First-principles data

Within DFT-LDA, CuAg2AuSn2 (P-3m1) is found to have a mean density of states in a window of roughly ±0.2 eV centred on EF of 0.342 states/eV per atom. WMoC (R3m) was studied in r²SCAN, where its mean density of states in a window of roughly ±0.2 eV centred on EF equals 0.458 states/eV per atom and its average Fermi velocity equals 6.081 10⁵ m/s. TlSrWNbO₆ (F4̄3m) was studied in GGA-PBEsol, where its mean density of states in a window of roughly ±0.2 eV centred on EF equals 0.247 states/eV per atom. Within GGA-PBEsol, rock-salt HgS (Fm3̄m) (at 4 GPa) is found to have a mean density of states in a window of roughly ±0.2 eV centred on EF of 0.460 states/eV per atom and an average Fermi velocity of 5.718 10⁵ m/s. CoNiAu₂Sn₄ (C2/m) was studied in GGA-PBEsol, where its mean density of states in a window of roughly ±0.2 eV centred on EF equals 0.513 states/eV per atom. W₂MoN₃ (P6̄m2) was studied in GGA-PBE, where its mean density of states in a window of roughly ±0.2 eV centred on EF equals 0.529 states/eV per atom. Within r2SCAN+rVV10, TiNbN₂ (P6̄m2) (at 4 GPa) is found to have a mean density of states in a window of roughly ±0.2 eV centred on EF of 0.448 states/eV per atom and an average Fermi velocity of 3.701 10⁵ m/s. Ni₃Fe (R3̄m) (+3% (0001) biaxial strain) was studied in GGA-PBEsol, where its mean density of states in a window of roughly ±0.2 eV centred on EF equals 1.270 states/eV per atom, its average Fermi velocity equals 2.535 10⁵ m/s, its spin polarisation near the Fermi level equals -71.58 %, its highest spin magnetic moment among all atomic sites equals 2.547 μ_B, its total energy per atom referenced to zero strain equals 23.32 meV/atom and its average in-plane stress (tensile positive) equals 11.07 GPa. In the lab, unstrained Ni3Fe (Pm-3m) shows an ordered moment of 2.97 μB (for Fe, neutron diffraction). Within GGA-PBE, In₂GaAs₂Sb (P3m1) (in the unit cell of In₂GaP₂Sb) is found to have a mean density of states in a window of roughly ±0.2 eV centred on EF of 0.061 states/eV per atom. TaVMoSi₆ (P2) (-1.2% (001) biaxial strain) was studied in AM05, where its mean density of states in a window of roughly ±0.2 eV centred on EF equals 0.379 states/eV per atom. Within r2SCAN+rVV10, Sc₂MnS₄Cl₂ (I4/mmm) ([110], [001] shear strain component = +2.25%) is found to have a mean density of states in a window of roughly ±0.2 eV centred on EF of 0.569 states/eV per atom and a highest spin magnetic moment among all atomic sites of 3.672 μ_B. Ni₃Zn (Pm3̄m) (in the unit cell of Ni₃Si) was studied in r2SCAN+rVV10, where its mean density of states in a window of roughly ±0.2 eV centred on EF equals 0.658 states/eV per atom, its average Fermi velocity equals 3.517 10⁵ m/s, its spin polarisation near the Fermi level equals -53.54 % and its highest spin magnetic moment among all atomic sites equals 0.475 μ_B.